ordered Cd0.2Hg0.6Zn0.2Te in R3m / GGA-PBEsol / heat of formation -0.23 eV/atom
B1 cerium mononitride, (111) biaxial strain, ε = -0.5% / r²SCAN / volume per atom 15.9 A^3/atom; vs experiment: unstrained CeN (Fm-3m): volume = 15.73 Å³/atom (diffraction)
calcium acetylide in I4/mmm, (001) biaxial strain, ε = +3% / optB88-vdW / electron effective mass 0.46 m_0
Sn3PtS7Te in R3m, +3% uniaxial strain along [0001] / LC-ωPBE / calculated VBM–CBM gap 5.58 eV
BaCsH3 in Pm-3m / LAK / heat of formation -0.43 eV/atom
AgMgRbTe2 in Cmme / DD-r2SCANH / calculated smallest direct gap 3.539 eV
α-magnesium sesquicarbide, (001) biaxial strain, ε = +1% / r²SCAN / calculated VBM–CBM gap 1.86 eV
V5C4N in R-3m / r²SCAN / bulk modulus B_0 322 GPa
RuCaO4 in I4_1/amd / vdW-DF-cx / max. atomic spin moment m_s 0.931 μB
Li3NbS3Se in R3m / r²SCAN / heat of formation -1.30 eV/atom
Ir2ZnGa in Fm-3m / TM / volume per atom 13.5 A^3/atom
PbSnFe in Ima2, ferromagnetic (100) planes stacked antiferromagnetically / r2SCAN+rVV10 / net magnetic moment μ 0.00 μ_B/atom
MnRu2As in P4/mmm, spins parallel / HISS / electronic density of states near the Fermi level (within about 0.4 eV) 0.439 states/eV per atom / spin polarisation near the Fermi level 58.49 % / max. atomic spin moment m_s 4.074 μB
Sn4PtPd2 in C2/m / MACE-MPA-0 (machine-learned potential) (remark: without LO-TO splitting) / maximum zone-center phonon frequency (no LO-TO splitting) 174 cm^-1
VZr2HfTe8 in P2/m / HSE06+D3(BJ) / calculated VBM–CBM gap 0.00 eV
Pd11Zr9 in I4/m, external pressure of 4 GPa / PET-OMat-S (machine-learned potential) / volume per atom 18.1 A^3/atom
Lu2CoCuO6 in R-3 / r²SCAN / volume per atom 10.3 A^3/atom
ordered VSnS1.5Se2.5 in P3m1, ferromagnetic / DFT-LDA / electronic density of states near the Fermi level (within about 0.4 eV) 0.519 states/eV per atom / spin polarisation near the Fermi level 59.31 % / max. atomic spin moment m_s 1.172 μB
In3NiAg12 in P4/mmm, [001] axis strained uniaxially by +2.4% / DFT-LDA / calculated VBM–CBM gap 0.00 eV
AgTe2O5 in C2/c / PBEsol+D3(BJ) / calculated VBM–CBM gap 0.00 eV
BiAlZn2O6 in R3 / MACE-MPA-0 (machine-learned potential) / heat of formation -1.71 eV/atom
C6Cl2N4S2 in P2_1/c, external pressure of 2 GPa / HSE06+D3 / electron effective mass 1.55 m_0
MgTe in F-43m / MGGAC / electron effective mass 0.39 m_0
BiInTlLaSe4 in P2/m / r2SCAN0 / calculated VBM–CBM gap 1.39 eV